DFT results

PdCu in R-3m was studied in r2SCAN, where its phonon-limited in-plane resistivity ρab at 300 K equals 2.913 μΩ-cm, its phonon-limited electrical resistivity ρc at 300 K equals 2.817 μΩ-cm, its electron-phonon coupling strength λ equals 0.126 and its 300 K electron mean free path equals 34.65 nm. In the lab, PdCu (Pm-3m) shows a resistivity of 5.48 μΩ cm (polycrystal, 295 K, resistometry).
Within r2SCAN, Ta2NbIr intermetallic in P4_2/mmc, no. 131 is found to have a phonon-limited in-plane resistivity ρab at 300 K of 20.21 μΩ-cm, a phonon-limited electrical resistivity ρc at 300 K of 18.93 μΩ-cm, an electron-phonon coupling strength λ of 0.264 and a 300 K electron mean free path of 9.195 nm.